NaScCdF6 in P3 was studied in DFT-HSE06, where its calculated minimum direct band gap equals 7.458 eV.
Within DD-r2SCANH+SOC, CaSe<sub>4</sub>TeZn<sub>4</sub> in Imm2 (+1.5% shear strain between [100] and [010]) is found to have a calculated minimum direct band gap of 2.257 eV.
HPbSeCl in C2/m (+1.5% biaxial strain in the (001) plane) was studied in DFT-HSE06, where its calculated minimum direct band gap equals 2.547 eV.
BiBr₆CsZn in P312 (fixed CsCdBiBr₆ cell) was studied in SOGGA, where its calculated minimum direct band gap equals 3.462 eV.
AlInSb<sub>2</sub> in R3m (+0.75% biaxial strain in the (0001) plane) was studied in DFT-HSE06, where its calculated minimum direct band gap equals 1.019 eV.
hexagonal Cl<sub>3</sub>CsMg in P6<sub>3</sub>/mmc was studied in rSCAN, where its calculated minimum direct band gap equals 5.920 eV. When Cl3CsMg (P63/mmc) is measured, the band gap is 8.5 eV.
Cs<sub>5</sub>CuO<sub>2</sub>Te in P4/mmm was studied in RS-DDH, where its calculated minimum direct band gap equals 2.901 eV.
Within WC, Al<sub>3</sub>InN<sub>6</sub>Sc<sub>2</sub> in P-3m1 is found to have a calculated minimum direct band gap of 1.875 eV.
MgO<sub>4</sub>Sr in C2 was studied in mTASK, where its calculated minimum direct band gap equals 5.492 eV.
Al<sub>4</sub>Ga<sub>3</sub>InN<sub>8</sub> in P3m1 was studied in mTASK, where its calculated minimum direct band gap equals 2.316 eV.
Cu<sub>2</sub>Ga<sub>2</sub>STe<sub>3</sub> in C2 (+1% biaxial strain in the (001) plane) was studied in DSH+SOC, where its calculated minimum direct band gap equals 1.540 eV.
PbTe in P6<sub>3</sub>/mmc (-1.2% biaxial strain in the (11-20) plane) was studied in LC-ωPBE+SOC, where its calculated minimum direct band gap equals 3.043 eV, its elastic strain energy equals 2.234 meV per atom and its mean in-plane stress σ<sub>∥</sub> (positive = tensile) equals -0.868 GPa. Experimentally, unstrained PbTe (rocksalt, Fm-3m) has a smallest direct gap of 0.32 eV (300 K, direct).